First-principles data

With r²SCAN+D3(BJ), we obtain for Hf2Pt3SSe9 (Cm) an enthalpy of formation of -0.9 eV atom⁻¹.
With rigid-ion Morse (force field), we obtain for Ba3Sc4O9 (R-3) (-1% biaxial strain in the (0001) plane) an E_strain of 2.746 meV/atom and a direction-averaged in-plane stress σip (positive for tension) of -3.064 GPa.
Calculations on Na2ZrSeO6 (R-3) (-1% biaxial strain in the (0001) plane) with DFT-LDA yield a calculated energy gap of 2.1 eV.
With HSE06 hybrid DFT, we obtain for BiAlCl6 (R-3, no. 148) a calculated minimum vertical band gap of 4.467 eV and a median optical transition energy of 7.757 eV.
With HSE06 hybrid DFT, we obtain for Ti2P (Pnma, no. 62) a calculated energy gap of 0.0 eV.
Calculations on Fe2CrCSn (P4/mmm) with LDA (VWN) yield a DOS near EF (about ±0.2 eV) of 1.024 states/eV per atom, a spin polarization near EF of -20.20 % and a maximum local spin moment of 1.034 μ_B.
Calculations on calcium titanate-type magnesium aluminium oxide (+1.2% biaxial strain parallel to (001)) with DFT (PBEsol) yield a calculated minimum vertical band gap of 4.891 eV.
Calculations on ordered Ba0.5Sr0.5Sn2 (P2/m, no. 10) with SCAN yield a DOS near EF (about ±0.2 eV) of 0.080 states/eV per atom.
Calculations on Ca2Co3Au (R-3m, no. 166) with r²SCAN+rVV10 (remark: without LO-TO splitting) yield a maximum zone-center phonon frequency (no LO-TO splitting) of 240 cm^-1.
Calculations on Al3Sc2In2N7 (I4/mmm, no. 139) (+1.5% biaxial strain parallel to (001)) with r2SCAN meta-GGA yield an electron band mass of 0.37 m₀.
Calculations on Ba6Ni5O15 (R32, no. 155) (+1% biaxial strain parallel to (10-10)) with DFT (PBEsol) yield a net spin moment of 0.1 μ_B/atom.
With MACE-MPA-0 (machine-learned potential), we obtain for W2Ru5Ni (Amm2, no. 38) an arithmetic mean of the Voigt and Reuss shear moduli of 136.0 GPa, a Hill Young's modulus EH of 359.8 GPa, a Poisson's ratio (Voigt–Reuss–Hill average) of 0.323, a longitudinal acoustic velocity (polycrystalline average) of 6.146 km s⁻¹, a vt (polycrystal) of 3.144 km s⁻¹ and a Debye temperature from elastic constants of 434.4 K.
Measurements on unstrained RhSn4 (P3121) find a = 6.784, c = 8.616 Å (single crystal, 300 K, X-ray diffraction). With r2SCAN meta-GGA, we obtain for RhSn4 (P3121, no. 152) (+1% biaxial strain parallel to (11-20)) an a-axis length of 6.872 Å, a unit cell dimension c of 8.740 Å, a crystal density of 8.127 g/cc, an average nearest-neighbour interatomic distance of 2.773 Å, a min. Sn–1NN distance of 2.739 Å and a longest Sn–X distance (X = first-shell neighbor) of 3.406 Å.
Calculations on ZrPt2S2Se4 (P3m1, no. 156) with HSE06+D3(BJ) (remark: doubtful: it includes the strain energy of another functional's geometry) yield an enthalpy of formation of -0.9 eV atom⁻¹.
With MACE-MPA-0 (machine-learned potential), we obtain for Hf3V2In3 (Immm, no. 71) an enthalpy of formation of 0.0 eV atom⁻¹.
Calculations on Au2Pd3NiIn2 (Amm2, no. 38) with DFT (PBEsol) yield an enthalpy of formation of -0.3 eV atom⁻¹.